- Magnéli phase Ti<sub>9</sub>O<sub>17</sub>: HISS calculated band gap 0.00 eV
- In3GaP4 (space group I-42m): DFT-PBEsol calculated band gap 0.79 eV; vs observed: In0.75Ga0.25P (P63mc): band gap 1.6 eV (nanostructure, 10 K, photoluminescence assigned to band-to-band emission)
- RbYO2 (space group R-3m): HSE06@PBE calculated band gap 5.34 eV
- ZnSnGePAs (space group P1), (001) biaxial strain, ε = -1%: HSE03+SOC calculated band gap 0.20 eV
- C8H10N14O4 (space group P-1), -2% biaxial strain in the (001) plane: r2SCAN+D3(BJ) calculated band gap 2.11 eV
- Pb<sub>2</sub>Cd<sub>3</sub>SeTe<sub>4</sub> (space group I4mm), P = 6 GPa: hybrid DFT (HSE06) calculated band gap 0.00 eV
- BaCdTiSe<sub>4</sub> (space group P2<sub>1</sub>/m), (100) biaxial strain, ε = -1%: DFT-PBEsol calculated band gap 1.18 eV
- Pd<sub>5</sub>NiGe<sub>4</sub> (space group Pm), -0.75% strain applied along the [100] axis: HSE12s calculated band gap 0.00 eV
- VSe<sub>2</sub> (space group P-3m1), AFM stacking of FM (0001) layers: HSE06+D3(BJ) calculated band gap 0.00 eV
- CO<sub>2</sub>-III, P = 2 GPa: DD-r2SCANH calculated band gap 11.73 eV
- LiTiNO (space group Pmmn): hybrid DFT (HSE06) calculated band gap 2.21 eV
- Sr<sub>2</sub>Zn<sub>3</sub>Al<sub>5</sub> (space group P-4m2), (110) biaxial strain, ε = +1.5%: DFT-PBEsol calculated band gap 0.00 eV
- As<sub>2</sub>Te<sub>5</sub> (space group C2/m), (100) biaxial strain, ε = -1%: HSE06+D3(BJ) calculated band gap 0.00 eV
- Na<sub>3</sub>Ba<sub>3</sub>As<sub>2</sub>Bi (space group P-62m), P = 4.5 GPa: evGW0@r2SCAN calculated band gap 1.43 eV
- In<sub>7</sub>GaSe<sub>5</sub>S<sub>3</sub> (space group P3m1), P = 4.5 GPa: HSE06+D3 calculated band gap 1.35 eV
- CuAgHgSnTe<sub>4</sub> (space group I-4), biaxially strained by +2.25% in the (001) plane, cell otherwise fixed: DFT-PBEsol calculated band gap 0.00 eV